First-principles data

Within SevenNet-0 (machine-learned potential), LiFeO2 (lithium iron(III) oxide) (C2/m) (remark: doubtful: it relaxed to a cell whose proportions differ from the given one's by over 8%) is found to have a Debye temperature Θ_D from the average sound velocity of 559.0 K. When LiFeO2 (alloy, Fm-3m) is measured, the Debye temperature is 592 K (calorimetric, T³ term of low-temperature heat capacity). Cs2CdPbBr6 (Fm-3m) ((001) plane strained biaxially by +1%) was studied in HSE, where its computed band gap equals 2.6 eV. Within GGA-PBE, a freestanding sheet of SnO (tin monoxide) (biaxial in-plane strain ε = +1%) is found to have an ionization potential (IP) of 5.3 eV. Al2PSb (R3m) was studied in r²SCAN (remark: doubtful), where its electron effective mass equals 0.35 mₑ. YTlBr4 (Cmmm) (under uniaxial strain of +0.75% in the [001] direction) was studied in LDA, where its V/N equals 35 Å3/atom. Within MACE-MPA-0 (machine-learned potential), Al5P2As3 (I-4m2) is found to have a V/N of 22 Å3/atom. Within HSEsol, VNbAs2Cl2 (P2/m) ((010) plane strained biaxially by +3%) is found to have a computed band gap of 0.0 eV. hcp Co (P63/mmc) (+3.6% biaxial strain in the (0001) plane, other dimensions held) was studied in GGA-PBEsol, where its computed band gap equals 0.0 eV. In the lab, unstrained Co (P63/mmc) shows a band gap of 0 eV (a metal, no gap). InAlNSb (R3m) (under uniaxial strain of -0.75% in the [1-100] direction) was studied in PET-MAD-S 1.6 (machine-learned potential), where its energy relative to the unstrained structure equals 0.215 meV atom⁻¹ and its uniaxial stress (tension positive) equals -0.480 GPa. Within GGA-PBEsol, θ-TaN (P-6m2) (remark: without LO-TO splitting) is found to have a highest phonon wavenumber at q = 0 (without LO–TO splitting) of 555 cm^-1. wurtzite zinc oxide (P63mc) was studied in PET-MAD-S 1.6+D3(BJ) (machine-learned potential), where its VRH shear modulus G equals 39.95 GPa, its Hill-averaged Young's modulus equals 110.2 GPa, its energy difference ΔE with respect to the zincblende phase equals -7.06 meV atom⁻¹, its VRH Poisson's ratio equals 0.379, its polycrystalline longitudinal sound velocity equals 5.946 km s⁻¹ and its polycrystalline transverse sound velocity equals 2.629 km s⁻¹. Experimentally, it has a shear modulus of 44.2 GPa, a Young's modulus of 123 GPa (298 K, isotropic average from single-crystal elastic constants), a Poisson's ratio of 0.358 (hexagonal, polycrystal, 293 K), a longitudinal speed of sound of 6.4 km/s (hexagonal, point group 6mm, single crystal, extensional mode) and a transverse speed of sound of 2.84 km/s (Voigt-Reuss-Hill average of measured elastic constants). Within GGA-PBE, Au2BiAsO8 (C2) (+1% uniaxial strain along [100]) is found to have a maximum distance from As to its first-shell neighbors of 1.860 Å and a mean transverse normal strain of -0.571 %. Sn2HfGeN4 (Cm) was studied in GGA-PBE, where its electron effective mass equals 0.52 mₑ. Within GGA-PBEsol, Cs3Cl2Br (Immm) (uniaxial ε_[100] = -3.6%, ε_⊥ = 0) (remark: without LO-TO splitting) is found to have a highest phonon wavenumber at q = 0 (without LO–TO splitting) of 129 cm^-1. Within PBE0@PBE, ZrI4 (zirconium tetraiodide) (C2/c) is found to have a computed band gap of 3.4 eV. CsRbHfCl6 (F-43m) was studied in GGA-PBE (remark: without LO-TO splitting), where its highest phonon wavenumber at q = 0 (without LO–TO splitting) equals 318 cm^-1. TaHfSi2 (Pmmn) was studied in GGA-PBE (remark: doubtful: it includes the strain energy of another functional's geometry), where its E_f equals -0.3 eV/atom. Within GGA-PBEsol, HfVO4 (I-4m2) (spins alternating (001) planes) is found to have a volumetric mass density of 6.648 g/cm3 and a ⟨d_NN⟩ of 1.947 Å. ZnSn2GeO4 (Cm) (at p = 2 GPa) was studied in rev-vdW-DF2, where its a equals 4.917 Å, its unit-cell parameter b equals 4.482 Å, its lattice parameter c equals 10.79 Å, its volumetric mass density equals 6.247 g/cm3, its ⟨d_NN⟩ equals 2.021 Å and its distance from tin to the closest atom in its first coordination shell equals 2.099 Å. Within PBE+D3(BJ), ReMoS3Se (P3m1) (at p = 6 GPa) is found to have a V/N of 16 Å3/atom. CdSnO2 (P4mm) was studied in LDA, where its computed band gap equals 0.3 eV. Within LDA, Mo3Ru3P2 (Pm) (at p = 6 GPa) is found to have a V/N of 14 Å3/atom. Within PBE0@PBE, InNbO4 (P-4m2) (at 2 GPa) is found to have a computed smallest direct gap of 5.069 eV. Cd2ZnS3 (C2) (-1% biaxial strain in the (001) plane) was studied in GGA-PBEsol, where its a equals 12.56 Å, its unit-cell parameter b equals 5.593 Å, its lattice parameter c equals 8.067 Å, its volumetric mass density equals 4.758 g/cm3, its ⟨d_NN⟩ equals 2.384 Å and its distance from sulfur to the closest atom in its first coordination shell equals 2.322 Å. Dy3Mn2C6 (P63/m) was studied in GGA-PBE, where its a equals 8.094 Å and its lattice parameter c equals 4.966 Å. NbCu (R-3m) was studied in r2SCAN+rVV10 (remark: doubtful: it includes the strain energy of another functional's geometry), where its E_f equals 0.3 eV/atom. Within GLLB-SC, HfZrSi2O8 (I-4) (under uniaxial strain of +2% in the [001] direction) is found to have a computed smallest direct gap of 7.761 eV. CoNiSi4 (R-3m) (under uniaxial strain of +3% in the [0001] direction) was studied in r²SCAN, where its average DOS within approximately ±0.2 eV of the Fermi level equals 0.172 states/eV per atom. A freestanding sheet of MoS2 (molybdenum disulfide) was studied in LDA, where its E_f equals -1.1 eV/atom. MgCu2 (I4/mmm) (under uniaxial strain of -1.5% in the [100] direction) was studied in PBE+D3(BJ), where its V/N equals 14 Å3/atom. Experimentally, unstrained MgCu2 (Fd-3m) has a volume of 14.42 Å³/atom (diffraction). GdPt3 (Pm-3m) was studied in PBEsol+U, where its V/N equals 17 Å3/atom. In experiments on GdPt3 (Pm-3m), the volume is 17.12 Å³/atom (diffraction). CsCl-type TiRu was studied in r2SCAN+SOC, where its average DOS within approximately ±0.2 eV of the Fermi level equals 0.239 states/eV per atom, its mean carrier speed at the Fermi energy equals 6.662 10⁵ m/s, its VRH shear modulus G equals 116.5 GPa, its Hill-averaged Young's modulus equals 298.7 GPa, its single-crystal elastic constant C11 equals 448.6 GPa and its single-crystal elastic constant C12 equals 118.9 GPa.